Relaxed structures from a DFT study of interstitial Pt in AlF3 (R-3c)

They can include metastable forms and reference structures, such as a clean host or a free molecule. Learned potentials proposed many of the starting structures, and made any amorphous part.

A periodic cell (Al16F48Pt), relaxed in HSE06:
65
Lattice="-4.884 -8.4593 0 -9.768 0 0 -4.884 -2.8198 -8.323" pbc="T T T"
Al -12.24 -7.068 -8.299
Al -9.781 -2.835 -8.303
F -6.863 -5.612 -7.382
F -14.259 -9.87 -7.269
F -9.335 -9.846 -7.319
F -16.067 -8.092 -7.289
F -11.179 -8.099 -7.293
F -8.743 -7.415 -7.308
F -11.777 -5.617 -7.333
F -8.75 -3.862 -7.283
F -13.602 -3.821 -7.291
F -11.186 -3.135 -7.259
F -13.636 -7.337 -7.194
F -6.301 -3.141 -7.248
Al -9.774 -8.477 -6.274
Al -7.325 -4.266 -6.279
Al -12.16 -4.217 -6.256
Al -14.656 -8.458 -6.237
F -8.45 -5.489 -5.543
F -10.79 -9.567 -5.25
F -13.163 -5.305 -5.275
F -5.85 -4.639 -5.285
F -15.676 -9.504 -5.195
F -13.227 -8.831 -5.203
F -8.351 -8.814 -5.236
F -15.045 -7.06 -5.176
F -10.289 -7.122 -5.249
F -10.753 -4.648 -5.215
F -7.742 -2.86 -5.186
F -12.576 -2.83 -5.163
Al -12.201 -9.856 -4.175
Al -7.343 -9.823 -4.157
Al -9.708 -5.812 -4.217
Al -14.524 -5.625 -4.232
F -6.916 -8.378 -3.154
F -13.505 -6.67 -3.206
F -4.429 -4.173 -3.194
F -9.505 -4.019 -3.204
F -11.755 -8.446 -3.146
F -9.028 -7.172 -3.128
F -11.125 -5.949 -3.101
Pt -7.646 -4.807 -3.126
F -6.276 -2.413 -3.127
F -11.228 -2.349 -3.057
F -8.724 -1.702 -3.065
F -3.876 -1.712 -3.107
F -6.032 -6.01 -3.046
Al -12.161 -7.042 -2.098
Al -4.874 -2.806 -2.08
Al -7.51 -7.083 -2.037
Al -9.817 -2.708 -2.025
F -13.259 -8.075 -1.095
F -12.601 -5.639 -1.06
F -10.799 -3.872 -1.079
F -5.926 -3.908 -1.067
F -3.473 -3.182 -1.052
F -8.351 -8.245 -1.008
F -10.784 -7.411 -1.018
F -5.978 -7.408 -1.039
F -8.415 -3.16 -0.974
F -10.219 -1.365 -0.986
F -5.333 -1.441 -1.003
F -7.86 -5.837 -0.703
Al -4.898 -8.41 -0.002
Al -12.206 -4.234 -0.018

A periodic cell (Al16F48Pt, charge -1, net moment 1 μB), relaxed in HSE06 with forces of up to 0.19 eV/Å left:
65
Lattice="-4.884 -8.4593 0 -9.768 0 0 -4.884 -2.8198 -8.323" pbc="T T T"
Al -17.086 -7.08 -8.266
Al -12.232 -7.084 -8.319
Al -9.817 -2.867 -8.252
Al -4.917 -2.877 -8.313
F -13.669 -4.136 -7.542
F -9.531 -9.829 -7.35
F -15.985 -8.055 -7.274
F -11.196 -8.108 -7.269
F -13.63 -7.446 -7.259
F -11.788 -5.724 -7.268
F -11.189 -3.34 -7.256
F -14.287 -9.929 -7.183
F -8.723 -7.421 -7.199
F -6.925 -5.662 -7.234
F -8.741 -3.905 -7.244
F -6.308 -3.242 -7.229
F -17.159 -9.906 -6.202
Al -14.621 -8.478 -6.174
Al -9.774 -8.433 -6.18
Al -12.289 -4.36 -6.232
Al -7.351 -4.27 -6.189
F -10.803 -9.501 -5.162
F -13.114 -8.761 -5.196
F -15.132 -7.081 -5.156
F -10.346 -6.981 -5.217
F -13.219 -5.635 -5.19
F -8.399 -5.31 -5.17
F -7.721 -2.834 -5.162
F -5.955 -4.671 -5.128
F -10.849 -4.583 -5.138
Pt -3.922 -2.867 -5.135
F -15.355 -9.438 -4.887
F -8.539 -8.454 -4.878
Al -17.048 -9.756 -4.299
Al -14.652 -5.72 -4.103
Al -9.843 -5.652 -4.133
Al -7.323 -1.409 -4.116
F -11.215 -2.474 -3.157
F -6.919 -8.444 -3.087
F -8.819 -6.673 -3.058
F -6.342 -6.02 -3.074
F -9.4 -4.238 -3.115
F -6.282 -2.479 -3.107
F -8.719 -1.783 -3.075
F -11.794 -8.48 -3.048
F -13.683 -6.777 -3.026
F -11.24 -6.004 -3.043
F -4.493 -4.325 -3.001
F -3.862 -1.63 -2.817
Al -7.38 -7.088 -2.053
Al -9.832 -2.82 -2.099
Al -12.231 -7.077 -2.008
Al -4.869 -2.81 -2.017
F -10.276 -1.402 -1.108
F -13.258 -8.128 -1.001
F -8.407 -8.109 -0.98
F -5.967 -7.457 -1.014
F -10.821 -7.425 -0.958
F -12.632 -5.673 -0.964
F -7.764 -5.678 -1.006
F -10.838 -3.878 -1.046
F -5.944 -3.899 -1.044
F -8.405 -3.231 -1.039
F -3.504 -3.227 -0.931
F -5.372 -1.462 -0.939

A periodic cell (Al16F48Pt, charge -2), relaxed in HSE06 with forces of up to 0.27 eV/Å left:
65
Lattice="-4.884 -8.4593 0 -9.768 0 0 -4.884 -2.8198 -8.323" pbc="T T T"
Al -9.855 -2.884 -8.26
Al -4.903 -2.872 -8.293
Al -12.276 -7.103 -8.248
F -15.723 -7.829 -7.623
F -13.701 -4.142 -7.538
F -9.404 -9.832 -7.366
F -11.095 -8.095 -7.308
F -6.943 -5.608 -7.289
F -14.271 -9.961 -7.199
F -8.62 -7.461 -7.162
F -11.836 -5.681 -7.247
F -8.782 -3.922 -7.241
F -11.243 -3.229 -7.228
F -6.328 -3.192 -7.223
F -13.534 -7.534 -7.124
F -16.531 -9.273 -6.19
Al -14.793 -8.574 -6.183
Al -9.732 -8.476 -6.176
Al -12.347 -4.276 -6.186
Al -7.36 -4.257 -6.202
F -10.811 -9.527 -5.202
F -13.081 -8.758 -5.192
F -15.221 -7.131 -5.178
F -10.319 -7.003 -5.224
F -13.27 -5.671 -5.193
F -8.379 -5.327 -5.175
F -10.823 -4.608 -5.179
F -7.765 -2.844 -5.168
F -5.947 -4.661 -5.147
F -8.532 -8.491 -4.897
Pt -3.867 -2.861 -4.949
F -15.091 -9.549 -4.657
Al -16.892 -9.786 -4.433
Al -12.22 -9.86 -4.141
Al -14.677 -5.748 -4.114
Al -9.843 -5.658 -4.149
F -6.313 -2.521 -3.16
F -11.762 -8.487 -3.054
F -6.952 -8.483 -3.105
F -13.705 -6.835 -3.052
F -6.389 -6.073 -3.106
F -11.26 -6.008 -3.074
F -9.392 -4.242 -3.131
F -11.208 -2.458 -3.14
F -8.844 -6.686 -3.05
F -8.627 -1.817 -2.967
F -4.606 -4.441 -2.882
F -4.006 -1.623 -2.731
Al -7.399 -7.129 -2.055
Al -9.843 -2.81 -2.108
Al -12.242 -7.086 -2.034
Al -4.959 -2.838 -2.013
F -11.012 -3.804 -1.236
F -6.083 -3.868 -1.053
F -10.281 -1.384 -1.1
F -13.25 -8.151 -1.02
F -8.426 -8.15 -0.981
F -5.966 -7.46 -1.008
F -10.827 -7.414 -0.976
F -12.665 -5.687 -0.992
F -7.766 -5.72 -0.978
F -8.548 -3.319 -0.942
F -3.649 -3.25 -0.866
F -5.492 -1.479 -0.886
Al -2.449 -4.231 -0.008

A periodic cell (Al16F48Pt, charge -4), relaxed in HSE06 with forces of up to 0.13 eV/Å left:
65
Lattice="-4.884 -8.4593 0 -9.768 0 0 -4.884 -2.8198 -8.323" pbc="T T T"
Al -14.605 -11.19 -8.289
Al -7.36 -6.939 -8.31
Al -9.756 -11.223 -8.219
F -11.992 -5.34 -7.708
F -9.707 -9.607 -7.488
F -8.873 -7.372 -7.533
F -14.248 -9.679 -7.297
F -13.709 -7.232 -7.317
F -7.032 -5.576 -7.251
F -8.636 -3.716 -7.303
F -16.127 -7.999 -7.22
F -11.211 -7.752 -7.155
F -6.257 -3.135 -7.162
F -11.076 -3.021 -7.213
F -13.429 -3.381 -7.067
Al -14.65 -8.305 -6.212
Al -9.757 -8.3 -6.165
Al -11.937 -4.264 -6.202
Al -7.235 -4.124 -6.007
F -10.398 -4.841 -5.741
F -5.331 -4.556 -5.588
F -8.329 -9.489 -5.536
F -12.883 -5.392 -5.4
F -7.859 -2.383 -5.388
F -8.572 -7.264 -5.313
F -15.573 -9.453 -5.169
F -10.779 -9.488 -5.225
F -13.214 -8.534 -5.182
F -15.13 -7.001 -5.112
F -10.775 -7.156 -5.032
F -12.054 -3.054 -4.849
Al -17.04 -9.87 -4.173
Al -12.239 -9.698 -4.184
Al -5.496 -5.496 -4.103
Pt -7.842 -5.018 -3.856
Al -9.543 -6.638 -3.847
F -7.083 -8.286 -3.391
F -9.849 -3.802 -3.373
F -13.386 -6.476 -3.281
F -9.596 -8.196 -3.176
F -4.638 -4.161 -3.191
F -3.807 -1.913 -3.212
F -6.324 -2.287 -3.111
F -8.757 -1.61 -3.081
F -11.949 -8.426 -3.008
F -10.959 -6.004 -2.899
F -11.222 -1.93 -2.712
F -5.695 -6.247 -2.463
Al -7.362 -6.889 -2.152
Al -12.237 -6.927 -2.098
Al -4.902 -2.754 -2.123
Al -9.779 -2.726 -2.076
F -8.34 -3.458 -1.311
F -8.427 -7.959 -1.055
F -6.104 -7.964 -1.073
F -5.896 -3.807 -1.082
F -3.449 -3.113 -1.122
F -13.347 -7.893 -1.045
F -12.561 -5.522 -1.047
F -10.801 -3.774 -0.98
F -5.226 -1.37 -1.013
F -10.912 -7.403 -0.913
F -7.494 -5.762 -0.69
F -9.744 -1.571 -0.687
Al -7.333 -4.146 -0.019

A periodic cell (Al16F48Pt, charge -3, net moment 1 μB), relaxed in HSE06 with forces of up to 0.17 eV/Å left:
65
Lattice="-4.884 -8.4593 0 -9.768 0 0 -4.884 -2.8198 -8.323" pbc="T T T"
Al -14.534 -11.214 -8.304
Al -7.295 -7.007 -8.276
Al -4.937 -2.847 -8.313
F -8.674 -7.963 -7.693
F -12.036 -5.401 -7.566
F -6.201 -3.725 -7.43
F -10.056 -9.928 -7.27
F -14.123 -9.794 -7.255
F -15.957 -8.086 -7.307
F -13.568 -7.343 -7.265
F -8.639 -3.803 -7.306
F -11.078 -7.742 -7.19
F -11.032 -3.092 -7.191
F -13.481 -3.429 -7.048
F -7.228 -5.882 -6.932
Al -9.711 -8.489 -6.315
Al -14.564 -8.39 -6.217
Al -12.065 -4.169 -6.2
Al -7.353 -4.301 -5.986
F -9.201 -6.952 -5.745
F -8.259 -9.241 -5.537
F -10.654 -4.847 -5.486
F -7.356 -2.506 -5.505
F -15.568 -9.447 -5.187
F -14.955 -6.969 -5.187
F -13.156 -5.186 -5.246
F -5.646 -4.481 -5.168
F -13.211 -8.761 -5.132
F -10.654 -9.304 -5.046
F -11.455 -7.035 -4.915
F -12.193 -2.912 -4.887
Al -10.007 -6.321 -4.28
Al -12.111 -9.786 -4.161
Al -7.242 -9.74 -4.135
Al -14.49 -5.57 -4.118
Pt -8.169 -4.979 -3.795
F -7.088 -8.08 -3.549
F -9.519 -7.802 -3.447
F -8.661 -1.972 -3.304
F -13.362 -6.621 -3.212
F -6.181 -2.424 -3.164
F -4.29 -4.134 -3.074
F -10.475 -3.803 -3.138
F -3.751 -1.734 -3.1
F -11.989 -8.597 -2.802
F -10.974 -6.038 -2.836
F -5.783 -6.044 -2.794
F -11.108 -1.622 -2.699
Al -7.466 -6.778 -2.338
Al -9.791 -2.715 -2.086
Al -4.795 -2.74 -2.071
Al -12.138 -6.986 -1.995
F -8.377 -3.537 -1.279
F -8.42 -7.956 -1.168
F -6.018 -7.864 -1.202
F -12.352 -5.358 -1.243
F -5.868 -3.77 -1.079
F -9.359 -1.403 -0.968
F -5.244 -1.34 -1.034
F -3.473 -3.067 -0.906
F -13.312 -7.621 -0.816
F -10.846 -7.387 -0.834
F -7.389 -5.787 -0.742
F -10.778 -3.394 -0.691
Al -7.283 -4.184 -0.034

A periodic cell (Al16F48Pt, charge +4), relaxed in DD-RSH-CAM with forces of up to 0.25 eV/Å left:
65
Lattice="-4.884 -8.4593 0 -9.768 0 0 -4.884 -2.8198 -8.323" pbc="T T T"
F -8.969 -7.12 -7.374
F -11.457 -5.598 -7.373
F -8.895 -4.206 -7.372
F -14.243 -9.883 -7.288
F -9.478 -9.822 -7.286
F -16.095 -8.11 -7.288
F -13.634 -7.392 -7.289
F -13.542 -3.808 -7.287
F -6.302 -3.296 -7.288
F -11.252 -8.076 -7.14
F -6.925 -5.706 -7.14
F -11.143 -3.143 -7.14
Al -14.657 -8.461 -6.309
Al -9.739 -8.4 -6.288
Al -12.18 -4.291 -6.287
Al -7.401 -4.233 -6.287
F -15.648 -9.521 -5.261
F -8.285 -8.85 -5.344
F -13.243 -8.789 -5.262
F -15.079 -7.072 -5.263
F -13.296 -5.326 -5.344
F -7.737 -2.747 -5.345
F -10.06 -7.1 -5.161
F -8.365 -5.159 -5.16
F -10.893 -4.662 -5.161
F -10.616 -9.736 -5.084
F -5.805 -4.324 -5.085
F -12.899 -2.862 -5.084
Al -12.446 -9.834 -4.166
Al -16.952 -9.689 -4.166
Al -14.573 -5.86 -4.166
Pt -4.885 -2.822 -4.215
Al -9.773 -5.641 -4.1
F -4.289 -4.296 -3.259
F -6.465 -2.604 -3.26
F -3.913 -1.561 -3.256
F -6.925 -8.36 -3.156
F -13.552 -6.75 -3.156
F -8.844 -1.816 -3.157
F -11.88 -8.56 -3.123
F -8.672 -6.603 -3.115
F -11.158 -6.115 -3.116
F -6.193 -6.007 -3.124
F -9.492 -4.207 -3.114
F -11.248 -2.358 -3.123
Al -12.211 -7.06 -2.067
Al -7.326 -7.043 -2.066
Al -9.783 -2.82 -2.066
F -8.43 -8.103 -1.046
F -13.272 -8.008 -1.026
F -5.973 -7.488 -1.027
F -10.864 -7.405 -1.018
F -7.698 -5.704 -1.018
F -12.577 -5.573 -1.048
F -10.755 -3.813 -1.017
F -8.312 -3.246 -1.048
F -10.073 -1.426 -1.028
F -5.862 -3.966 -0.871
F -3.411 -3.092 -0.871
F -5.394 -1.406 -0.872
Al -14.657 -8.461 -0.035
Al -9.845 -8.345 -0.031
Al -7.396 -4.35 -0.031
Al -12.079 -4.228 -0.031
Al -4.889 -2.821 -0.042

A periodic cell (Al16F48Pt, charge +3, net moment 1 μB), relaxed in DD-RSH-CAM with forces of up to 0.37 eV/Å left:
65
Lattice="-4.884 -8.4593 0 -9.768 0 0 -4.884 -2.8198 -8.323" pbc="T T T"
F -8.999 -7.125 -7.381
F -11.449 -5.576 -7.371
F -8.883 -4.217 -7.353
F -14.247 -9.869 -7.282
F -9.53 -9.825 -7.264
F -16.093 -8.105 -7.306
F -13.652 -7.387 -7.311
F -13.534 -3.801 -7.271
F -6.291 -3.332 -7.301
F -11.282 -8.034 -7.19
F -6.937 -5.727 -7.14
F -11.13 -3.136 -7.145
Al -14.667 -8.444 -6.298
Al -12.167 -4.276 -6.256
Al -9.837 -8.415 -6.239
Al -7.356 -4.256 -6.244
F -8.334 -8.853 -5.353
F -7.728 -2.756 -5.378
F -15.686 -9.496 -5.276
F -15.083 -7.052 -5.268
F -13.248 -5.358 -5.348
F -13.291 -8.778 -5.237
F -10.066 -7.031 -5.186
F -10.85 -4.639 -5.158
F -10.824 -9.46 -5.15
F -8.345 -5.168 -5.126
F -5.806 -4.407 -5.105
F -12.762 -2.898 -5.102
Al -12.366 -9.807 -4.199
Al -16.987 -9.707 -4.177
Pt -4.823 -2.878 -4.228
Al -14.556 -5.868 -4.125
Al -9.774 -5.635 -4.093
F -6.456 -2.555 -3.31
F -3.866 -1.552 -3.272
F -6.93 -8.375 -3.16
F -13.578 -6.896 -3.171
F -4.256 -4.533 -3.159
F -8.802 -1.82 -3.197
F -11.87 -8.559 -3.056
F -8.703 -6.627 -3.101
F -11.179 -6.107 -3.123
F -6.226 -6.064 -3.124
F -9.483 -4.217 -3.093
F -11.207 -2.34 -3.133
Al -12.218 -7.074 -2.069
Al -7.327 -7.055 -2.073
Al -9.766 -2.791 -2.095
F -12.567 -5.577 -1.055
F -8.319 -3.225 -1.055
F -8.42 -8.1 -1.03
F -13.261 -7.984 -0.97
F -5.98 -7.495 -1.018
F -10.853 -7.398 -1.013
F -7.707 -5.693 -1.041
F -10.762 -3.774 -1.027
F -10.04 -1.401 -1.047
F -5.884 -3.931 -0.887
F -3.411 -3.089 -0.875
F -5.374 -1.401 -0.855
Al -7.41 -4.334 -0.053
Al -4.889 -8.456 -0.012
Al -9.836 -8.344 -0.017
Al -12.087 -4.225 -0.044
Al -4.883 -2.829 -0.028

A periodic cell (Al16F48Pt, charge +2, net moment 2 μB), relaxed in DD-RSH-CAM:
65
Lattice="-4.884 -8.4593 0 -9.768 0 0 -4.884 -2.8198 -8.323" pbc="T T T"
Al -14.67 -11.243 -8.308
Al -17.081 -7.065 -8.308
Al -12.258 -7.065 -8.308
Al -4.901 -2.818 -8.315
F -14.334 -9.863 -7.274
F -16.055 -8.047 -7.273
F -11.167 -7.996 -7.256
F -13.622 -7.465 -7.276
F -8.704 -7.485 -7.291
F -11.927 -5.652 -7.289
F -7.054 -5.655 -7.257
F -8.728 -3.778 -7.289
F -11.138 -3.264 -7.259
F -9.522 -9.878 -7.197
F -13.591 -3.747 -7.196
F -6.247 -3.289 -7.198
Al -14.67 -8.458 -6.281
Al -9.774 -8.374 -6.265
Al -12.16 -4.279 -6.264
Al -7.422 -4.261 -6.265
F -15.695 -9.433 -5.203
F -10.888 -9.392 -5.19
F -13.31 -8.86 -5.206
F -8.424 -8.943 -5.166
F -14.999 -7.08 -5.205
F -10.055 -7.045 -5.175
F -13.328 -5.163 -5.164
F -8.431 -5.168 -5.174
F -10.868 -4.701 -5.175
F -5.982 -4.717 -5.191
F -12.484 -2.804 -5.191
F -7.603 -2.806 -5.166
Pt -4.902 -2.818 -4.782
Al -16.988 -9.783 -4.124
Al -12.363 -9.804 -4.124
Al -14.657 -5.787 -4.123
Al -9.785 -5.638 -4.109
F -11.94 -8.484 -3.071
F -7.011 -8.419 -3.097
F -13.582 -6.652 -3.096
F -8.689 -6.585 -3.099
F -11.155 -6.115 -3.101
F -6.246 -6.081 -3.072
F -9.515 -4.215 -3.099
F -4.593 -4.225 -3.115
F -11.173 -2.35 -3.07
F -6.274 -2.383 -3.116
F -8.766 -1.844 -3.098
F -3.839 -1.847 -3.117
Al -12.21 -7.047 -2.031
Al -7.353 -7.033 -2.031
Al -9.794 -2.834 -2.031
Al -4.901 -2.818 -1.901
F -13.296 -7.992 -0.984
F -8.425 -8.032 -1.043
F -10.856 -7.479 -1.004
F -5.99 -7.502 -0.986
F -12.538 -5.618 -1.045
F -7.654 -5.645 -1.003
F -10.843 -3.79 -1.002
F -5.969 -3.818 -1.01
F -8.391 -3.263 -1.045
F -3.5 -3.243 -1.013
F -10.067 -1.42 -0.986
F -5.233 -1.393 -1.012

A periodic cell (Al16F48Pt, charge +1, net moment 1 μB), relaxed in DD-RSH-CAM:
65
Lattice="-4.884 -8.4593 0 -9.768 0 0 -4.884 -2.8198 -8.323" pbc="T T T"
Al -19.525 -11.276 -8.316
Al -17.11 -7.082 -8.32
Al -12.222 -7.055 -8.268
Al -9.786 -2.828 -8.317
F -14.361 -9.876 -7.303
F -9.47 -9.869 -7.302
F -16.022 -8.014 -7.288
F -11.125 -8.005 -7.293
F -13.575 -7.527 -7.265
F -8.698 -7.506 -7.276
F -7.058 -5.652 -7.311
F -11.927 -5.631 -7.298
F -13.574 -3.774 -7.288
F -8.697 -3.77 -7.283
F -11.138 -3.266 -7.278
F -6.239 -3.277 -7.284
Al -14.671 -8.49 -6.257
Al -9.764 -8.479 -6.261
Al -12.21 -4.22 -6.262
Al -7.322 -4.243 -6.31
F -5.958 -4.766 -5.253
F -15.743 -9.438 -5.224
F -10.862 -9.413 -5.241
F -13.313 -8.949 -5.209
F -8.417 -8.934 -5.212
F -14.921 -7.085 -5.211
F -10.073 -7.083 -5.211
F -13.268 -5.2 -5.237
F -8.436 -5.18 -5.221
F -10.861 -4.718 -5.231
F -12.505 -2.843 -5.195
F -7.567 -2.837 -5.209
Al -12.208 -9.824 -4.187
Al -14.575 -5.688 -4.21
Al -9.84 -5.694 -4.194
Al -12.22 -1.421 -4.19
F -4.65 -4.236 -3.151
F -7.057 -8.475 -3.144
F -11.946 -8.446 -3.141
F -13.534 -6.587 -3.139
F -8.698 -6.606 -3.126
F -6.149 -6.218 -3.108
F -11.139 -6.123 -3.113
Pt -7.383 -4.343 -3.129
F -9.646 -4.207 -3.147
F -11.147 -2.323 -3.114
F -6.174 -2.239 -3.129
F -8.664 -1.928 -3.106
F -3.781 -1.877 -3.113
Al -12.213 -7.066 -2.065
Al -7.337 -7.14 -2.059
Al -4.843 -2.797 -2.069
Al -9.848 -2.782 -2.045
F -13.3 -8.024 -1.059
F -6.001 -3.746 -1.052
F -8.421 -8.04 -1.044
F -10.852 -7.529 -1.045
F -5.978 -7.537 -1.027
F -12.509 -5.665 -1.031
F -7.593 -5.673 -1.025
F -10.885 -3.777 -1.042
F -8.473 -3.318 -1.005
F -3.534 -3.316 -1.045
F -10.074 -1.404 -1.019
F -5.162 -1.427 -1.014

A periodic cell (Al16F48Pt), relaxed in DD-RSH-CAM:
65
Lattice="-4.884 -8.4593 0 -9.768 0 0 -4.884 -2.8198 -8.323" pbc="T T T"
Al -12.219 -7.065 -8.305
F -14.389 -9.872 -7.307
F -9.485 -9.876 -7.302
F -16.012 -7.998 -7.289
F -11.119 -7.989 -7.281
F -13.563 -7.533 -7.259
F -8.68 -7.528 -7.271
F -11.947 -5.643 -7.292
F -7.066 -5.644 -7.319
F -13.569 -3.765 -7.289
F -8.684 -3.756 -7.297
F -11.135 -3.285 -7.277
F -6.238 -3.299 -7.286
Al -14.665 -8.477 -6.255
Al -9.77 -8.478 -6.255
Al -12.217 -4.239 -6.254
Al -7.333 -4.246 -6.273
F -10.881 -9.404 -5.25
F -8.479 -5.211 -5.302
F -5.935 -4.77 -5.298
F -7.593 -2.783 -5.282
F -15.758 -9.417 -5.228
F -8.434 -8.963 -5.204
F -13.324 -8.947 -5.21
F -14.911 -7.078 -5.213
F -10.062 -7.092 -5.198
F -13.29 -5.193 -5.224
F -10.877 -4.742 -5.234
F -12.488 -2.846 -5.193
Al -12.222 -9.85 -4.184
Al -14.627 -5.666 -4.186
Al -9.801 -5.677 -4.186
Al -12.217 -1.425 -4.173
F -11.979 -8.435 -3.163
F -7.088 -8.486 -3.129
F -13.529 -6.557 -3.139
F -8.702 -6.615 -3.127
F -6.129 -6.313 -3.113
F -11.13 -6.152 -3.126
F -9.727 -4.236 -3.143
Pt -7.333 -4.243 -3.127
F -4.595 -4.232 -3.146
F -11.123 -2.307 -3.116
F -6.117 -2.138 -3.127
F -8.691 -1.866 -3.109
F -3.755 -1.905 -3.093
Al -12.217 -7.064 -2.083
Al -7.34 -7.097 -2.069
Al -9.801 -2.813 -2.069
Al -4.859 -2.821 -2.071
F -13.312 -8.011 -1.062
F -8.434 -8.031 -1.057
F -10.869 -7.557 -1.052
F -5.992 -7.562 -1.022
F -12.484 -5.668 -1.027
F -7.596 -5.72 -0.952
F -10.882 -3.766 -1.042
F -5.938 -3.738 -0.973
F -8.488 -3.297 -0.957
F -3.526 -3.325 -1.046
F -10.061 -1.419 -1.03
F -5.143 -1.437 -1.005
Al -12.217 -4.251 0
Al -9.771 -0.012 -0.001
Al -4.897 -0.012 0

A periodic cell (Al16F48Pt, charge -1, net moment 1 μB), relaxed in DD-RSH-CAM with forces of up to 0.11 eV/Å left:
65
Lattice="-4.884 -8.4593 0 -9.768 0 0 -4.884 -2.8198 -8.323" pbc="T T T"
Al -12.255 -7.101 -8.319
Al -7.325 -7.078 -8.27
Al -4.922 -2.867 -8.318
Al -9.839 -2.868 -8.235
F -13.581 -3.981 -7.53
F -11.11 -8.047 -7.305
F -15.854 -7.886 -7.34
F -11.898 -5.714 -7.284
F -14.365 -9.91 -7.212
F -9.548 -9.921 -7.222
F -8.644 -7.57 -7.197
F -13.54 -7.537 -7.228
F -7.076 -5.662 -7.222
F -8.681 -3.782 -7.246
F -11.135 -3.373 -7.167
F -6.234 -3.357 -7.23
F -16.891 -9.688 -6.243
Al -14.614 -8.488 -6.191
Al -9.773 -8.438 -6.178
Al -12.307 -4.338 -6.227
Al -7.35 -4.26 -6.193
F -10.229 -6.967 -5.251
F -13.102 -8.828 -5.236
F -15.063 -7.1 -5.159
F -13.308 -5.552 -5.229
F -8.465 -5.179 -5.171
F -7.601 -2.821 -5.184
F -10.82 -9.423 -5.133
F -10.938 -4.682 -5.113
F -6.002 -4.745 -5.127
Pt -3.887 -2.877 -4.982
F -8.567 -8.549 -4.903
F -15.239 -9.376 -4.812
Al -16.935 -9.714 -4.475
Al -14.677 -5.734 -4.11
Al -9.842 -5.652 -4.139
Al -7.321 -1.411 -4.123
F -11.17 -2.381 -3.189
F -7.017 -8.47 -3.125
F -13.613 -6.661 -3.052
F -8.737 -6.606 -3.116
F -11.161 -6.139 -3.052
F -6.278 -6.131 -3.05
F -9.525 -4.258 -3.096
F -6.279 -2.409 -3.084
F -8.683 -1.899 -3.112
F -11.928 -8.496 -3.035
F -4.605 -4.298 -3.047
F -3.912 -1.759 -2.735
Al -7.397 -7.125 -2.065
Al -9.854 -2.812 -2.121
Al -12.234 -7.078 -2.015
Al -4.938 -2.824 -1.955
F -6.053 -3.86 -1.072
F -10.957 -3.723 -1.076
F -10.143 -1.387 -1.12
F -8.506 -8.055 -1.025
F -13.357 -7.987 -1.017
F -6.056 -7.544 -0.968
F -12.498 -5.664 -0.989
F -7.694 -5.706 -1.011
F -8.502 -3.329 -1.02
F -10.909 -7.55 -0.945
F -3.643 -3.368 -0.876
F -5.35 -1.498 -0.843

A periodic cell (Al16F48Pt, charge -2), relaxed in DD-RSH-CAM with forces of up to 0.33 eV/Å left:
65
Lattice="-4.884 -8.4593 0 -9.768 0 0 -4.884 -2.8198 -8.323" pbc="T T T"
Al -7.337 -7.059 -8.319
Al -9.852 -2.875 -8.253
Al -4.908 -2.866 -8.311
Al -12.292 -7.108 -8.245
F -15.721 -7.755 -7.581
F -13.617 -4.027 -7.569
F -9.512 -9.862 -7.334
F -11.058 -8.012 -7.308
F -11.934 -5.688 -7.251
F -7.073 -5.625 -7.272
F -14.352 -9.941 -7.218
F -8.577 -7.576 -7.177
F -8.713 -3.808 -7.243
F -11.176 -3.303 -7.205
F -6.259 -3.307 -7.234
F -13.509 -7.618 -7.138
F -16.481 -9.261 -6.183
Al -14.798 -8.566 -6.179
Al -9.728 -8.478 -6.18
Al -12.344 -4.262 -6.2
Al -7.349 -4.257 -6.206
F -10.815 -9.445 -5.174
F -13.106 -8.863 -5.233
F -15.15 -7.124 -5.188
F -10.208 -7.001 -5.237
F -13.336 -5.604 -5.227
F -8.43 -5.215 -5.172
F -10.883 -4.704 -5.177
F -7.633 -2.843 -5.182
F -5.988 -4.724 -5.15
F -8.515 -8.55 -4.937
Pt -3.768 -2.864 -4.884
F -15.115 -9.417 -4.589
Al -16.857 -9.754 -4.434
Al -9.841 -5.66 -4.156
Al -14.691 -5.743 -4.128
Al -7.325 -1.411 -4.149
F -11.9 -8.494 -3.06
F -7.047 -8.493 -3.089
F -13.645 -6.71 -3.069
F -8.774 -6.618 -3.088
F -6.331 -6.168 -3.101
F -11.193 -6.118 -3.082
F -9.508 -4.266 -3.109
F -11.15 -2.389 -3.134
F -6.262 -2.414 -3.139
F -8.61 -1.94 -3.03
F -4.728 -4.397 -2.931
F -3.947 -1.739 -2.665
Al -7.405 -7.129 -2.059
Al -9.846 -2.82 -2.104
Al -12.245 -7.082 -2.044
Al -4.98 -2.852 -1.972
F -11.066 -3.693 -1.192
F -6.164 -3.794 -1.058
F -10.162 -1.383 -1.116
F -8.498 -8.066 -1.008
F -13.333 -8.029 -1.045
F -10.896 -7.522 -0.98
F -6.039 -7.543 -0.99
F -12.543 -5.675 -1.014
F -7.683 -5.716 -0.991
F -8.601 -3.389 -0.939
F -3.73 -3.387 -0.841
F -5.4 -1.492 -0.846
